Simulation summary

We ran PW91 on tetragonal Pt6GaPb (space group P4/mmm, No. 123) and found that its electronic DOS in a window of about ±0.2 eV centered on the Fermi energy is 0.506 states/eV per atom.
When monoclinic carbon dioxide (CO2) (space group C2/c, No. 15) is calculated with PBE, the volume is 7.9 A^3/atom. When CO2 (Pa-3) is measured, the volume is 14.82 Å³/atom (150 K, diffraction).
We ran r2SCAN on orthorhombic Ag3NbSe4 (space group Imm2, No. 44) (remark: doubtful: it includes the strain energy of another functional's geometry) and found that its relative energy vs. P-43m ordering is 167.6 meV atom⁻¹.
When tetragonal RuCoAl2 (space group P4/mmm, No. 123) (uniaxial ε_[110] = +2%, ε_⊥ = 0) is calculated with PBE, the electronic DOS in a window of about ±0.2 eV centered on the Fermi energy is 0.577 states/eV per atom and the mean carrier speed at the Fermi energy is 4.150 10⁵ m/s.
We ran SCAN on orthorhombic zirconium(IV) oxide (ZrO2) (space group Pca2_1, No. 29) and found that its theoretical minimum direct band gap is 4.462 eV. Experimentally, ZrO2 (monoclinic, P21/c) has a smallest direct gap of 5.3 eV (electron energy loss spectroscopy).
When rhombohedral PbSnI6 (space group R3, No. 146) (-2.4% strain applied along the [11-20] axis) is calculated with PBEsol+D3 (remark: doubtful), the CBM effective mass is 0.92 m_0.
We ran PBE+D3(BJ) on tetragonal lanthanum carbide (space group I4/mmm, No. 139) and found that its stiffness matrix element C13 is 24.29 GPa, its stiffness matrix element C33 is 385.1 GPa and its stiffness matrix element C44 is 8.89 GPa.
We ran PBEsol on a two-dimensional (2D) nanosheet of aluminum chloride oxide (AlOCl) and found that its formation enthalpy is -2.44 eV atom⁻¹.
We ran PET-OMAD-S (machine-learned potential) on hexagonal Zn3TlPAs2 (space group P-6m2, No. 187) (remark: without LO-TO splitting) and found that its highest phonon wavenumber at q = 0 (without LO–TO splitting) is 358 1/cm.
When LaY3Si6N8O6 (space group Cm) is calculated with MACE-MPA-0 (machine-learned potential), the volume is 12.3 A^3/atom.
When zinc-blende aluminium antimonide ((001) biaxial strain, ε = +1%) is calculated with PET-MAD-S 1.6 (machine-learned potential), the energy difference ΔE with respect to the unstrained lattice is 1.357 meV atom⁻¹ and the average in-plane stress (tensile positive) is 0.716 GPa.
We ran rVV10 on trigonal CuSb2GaTe5 (space group P3m1, No. 156) and found that its formation enthalpy is -0.08 eV atom⁻¹.